Computed values

* ZnCr₂O₄ (No. 141): PBE+U V/N 10.9 A^3/atom [experiment: ZnCr2O4 (Fd-3m): volume 10.32 Å³/atom (298 K, diffraction)]
* rutile PdO₂, at p = 8 GPa: DFT (r2SCAN) average DOS within approximately ±0.2 eV of the Fermi level 0.646 states/eV per atom